Calculated properties

compound  space group  system  method  remark  theoretical smallest direct gap [eV]  measured
HfSnO4  Cmmm  +3% uniaxial strain along [100], other dimensions held  WC  -  1.780  -
Al₄TeSe₂S  P3m1, trigonal  +2.25% shear strain between [1-100] and [0001]  PBE+D4  -  1.201  -
zinc-blende GaP  F-43m, cubic  -  GW (G0W0@PBE)  -  2.435  smallest direct gap 2.76 eV (300 K)
ordered GaSe₀.₅S₀.₅  Pmn2₁, orthorhombic  -  GW (G0W0@PBE)  -  2.668  -
GeHf₅N₈  I-4, tetragonal  -  r2SCAN  -  2.009  -
Na6BiSbO8  P2  -4.5% biaxial strain in the (100) plane  PBEsol  doubtful  1.403  -
SnSi₂C₃  P3m1, trigonal  -  HSE06@PBE  -  2.536  -
rock-salt PbTe  Fm-3m, cubic  +1% uniaxial strain along [001]  HSE06@PBE  -  1.157  unstrained PbTe (rocksalt, Fm-3m): smallest direct gap 0.32 eV (300 K)
ordered W₀.₅Mo₀.₅S₂  -  nanosheet  HSE06@PBE  -  2.396  -
ZnHgSSe  R3m  -2% uniaxial strain along [11-20]  HSE06@PBE  -  1.176  -
Ta₂O₅  Cm, monoclinic  +3% shear strain between [010] and [001]  HSE06@PBE  -  5.050  unstrained Ta2O5 (Amm2): band gap 4.0 eV (powder, diffuse reflectance)
TiSi₂O₆  C222, orthorhombic  -2.25% biaxial strain in the (100) plane, other dimensions held  mBJ  -  5.338  -
ZnGeCl₆  R-3, rhombohedral  -  PBE  -  1.435  -
ordered GaP₀.₅As₀.₅  P3m1, trigonal  -  HSE06@PBE  -  1.800  GaP0.5As0.5 (alloy, F-43m): smallest direct gap 2.04 eV (polycrystal, 1e+17 carriers per cm³, 300 K, electroreflectance)
In6PtGe2O9  Fm-3m  -  HSE06@PBE  -  2.358  -
SiSn  F-43m  -  LDA+SOC  -  0.181  -
LiBS2  R3m  -  HSE06@PBE  -  2.139  -
Sr₂AlTaO₆  C2/m, monoclinic  +1.5% uniaxial strain along [010]  HSEsol  -  5.035  -
PbTi₂SnO₆  P4/mmm, tetragonal  -  mBJ  -  1.692  -
GaTaAs2Br2  Pm  at 0.5 GPa  PBE+D3(BJ)  -  0.730  -
KAlMo₂O₈  P-3m1, trigonal  -2.4% biaxial strain in the (0001) plane  HSE06@PBE  -  5.681  -
In₃PAs₂  P3m1, trigonal  -  PBE0  -  1.289  In3PAs2 (alloy, F-43m): band gap 0.7 eV (0 K, transmission edge and photoluminescence)
MoW₂S₆  -  nanosheet  HSE06@PBE  -  2.336  -
ordered Sn₀.₂₅Ge₀.₅Si₀.₂₅  Cm, monoclinic  +3% uniaxial strain along [100]  HSE06  -  0.207  -
cubic perovskite AlBiO3  Pm-3m  at 10 GPa  HSE06+D3(BJ)  -  2.978  -
Al5C3N  P63mc  -  PBE  -  1.607  -
CuGaBr₄  -  nanosheet, +1% biaxial strain in its plane  optB88-vdW  -  0.452  -
Hf2S3Se  -  sheet  HSE06@PBE  -  1.917  -
Al4Sb3Bi  Cm  -  PBE+D3  -  0.772  -
HfZr₂TiO₈  P-42m, tetragonal  -  HSE06  -  5.080  -
GaAlO₃  R3m, rhombohedral  -1.6% biaxial strain in the (11-20) plane  PBEsol  -  3.037  GaAlO3 (alloy, R-3c): band gap 6.45 eV (film, XPS energy-loss onset)
ordered W₀.₅Mo₀.₅Te₂  P-6m2, hexagonal  -  HSE06  -  1.353  -